Simulation summary

Compound & Symmetry & Case & measured & Functional & Remark & Result \\
\hline
rutile FeF2 & P42/mnm & - & ordered moment = 4 μB (for Fe, 23 K) & PBEsol & - & largest local magnetic moment (spin contribution) 3.499 Bohr magnetons \\
ordered PbS0.6Se0.4 & #166 & (0001)-plane biaxial strain: +4.5% & - & PBEsol & - & out-of-plane strain normal to (0001) -5.218 % \\
BiSbSeTe2 & #8 & - & - & PBE+D3(BJ) & - & a 20.01 Å; lattice constant b 4.243 Å; c 7.323 Å; crystallographic density Dx 7.155 g/cm3; mean NN distance 2.972 Å; β angle of the conventional unit cell 96.86 degrees \\
Al4IrPd & #123 & - & - & PET-OMat-S (machine-learned potential) & - & bulk modulus 120 GPa \\
ordered Sn0.25Ge0.375Si0.375 & #6 & - & - & PBE & - & average volume per atom 25 Å3/atom \\
ordered Ca0.75Sr0.25 & #221 & - & - & PBEsol+SOC & doubtful & DOS near EF (about ±0.2 eV) 1.311 states/eV per atom; ⟨vF⟩ 3.248 10⁵ m/s \\
ordered TiTa0.5Nb0.5N2 & #10 & P = 8 GPa & - & vdW-DF-cx & - & average volume per atom 10 Å3/atom \\
ordered Ga0.5Al0.5Sb & #8 & Cm-ordered, unlike-pair fraction 39% & - & r2SCAN & - & crystallographic density Dx 4.834 g/cm3; mean NN distance 2.664 Å; a 14.44 Å; lattice constant b 4.361 Å; c 12.31 Å; β angle of the conventional unit cell 115.2 degrees \\
Zr2BiKO6 & #12 & (010)-plane biaxial strain: +0.75% & - & MACE-MPA-0 (machine-learned potential) & - & strain energy 1.087 meV per atom; average in-plane normal stress (+ tensile, − compressive) 1.226 GPa \\
NiCoMn2 & #47 & (001)-plane biaxial strain: -1% & - & AM05 & - & total magnetic moment per atom 0.0 μ_B/atom \\
Cd2Ta2O7 & Fd-3m & +3% biaxial strain in the (001) plane & - & HSE06@PBE & - & calculated minimum direct energy gap 3.716 eV \\
altaite (lead monotelluride) & - & (110)-plane biaxial strain: -1.5% & unstrained PbTe (cubic, Fm-3m): band gap = 0.31 eV (298 K) & PBE0@PBE & - & calculated electronic band gap 1.5 eV \\
NbScS4 & #10 & (100)-plane biaxial strain: +1.5% & - & PBEsol & - & DOS near EF (about ±0.2 eV) 0.130 states/eV per atom \\
ordered Al0.5Ga0.5N & #38 & - & - & PBE+D3(BJ) & - & crystallographic density Dx 4.145 g/cm3; mean NN distance 1.826 Å; a 5.706 Å; lattice constant b 3.183 Å; c 16.51 Å; mean distance between the gallium site and the 3 closest atoms 1.857 Å \\
cinnabar-type cadmium(II) telluride & - & - & CdTe (F-43m): band gap = 1.44 eV & r²SCAN+D4 & - & calculated minimum direct energy gap 0.539 eV \\
VWTe4 & - & sheet & - & LDA & - & calculated electronic band gap 0.0 eV \\